Calculated properties

| Crystal | Space group | System | Functional | Result | experimental value |
|---|---|---|---|---|---|
| La2IrSi2 | Fdd2 | - | DFT (PBE) | average volume per atom 22 Å^3/atom | - |
| hexagonal MnRh6B3 | P6_3mc | - | r2SCAN meta-GGA | average volume per atom 12 Å^3/atom | - |
| Nb2B2H | Pmmn | no spin | r2SCAN meta-GGA | crystallographic density D_x 7.10 g/cm³; energy of cohesion 6.15 eV/atom; N(E_F) 0.35 per eV per atom | - |
| tetragonal RhGa3 | P4_2/mnm | - | r2SCAN meta-GGA | average volume per atom 17 Å^3/atom | RhGa3 (Cmc21): volume = 15.56 Å³/atom (diffraction) |
| tetragonal Na3Fe4As4 | P4mm | - | r2SCAN meta-GGA | E_form -0.3 eV/atom | - |
| monoclinic Mn2Ni4Zn | P2/m | - | r2SCAN meta-GGA | calculated energy band gap 0.0 eV | - |
| orthorhombic LiMnSi2O6 | Cmce | - | r2SCAN+U | average volume per atom 11 Å^3/atom | - |
| hexagonal Pt2Al | P-62m | - | DFT (PBE) | E_form -0.7 eV/atom | Pt2Al (Pmma): formation enthalpy = -264 kJ/mol (quoted from the de Boer 1988 and Pretorius 1991 compilations) |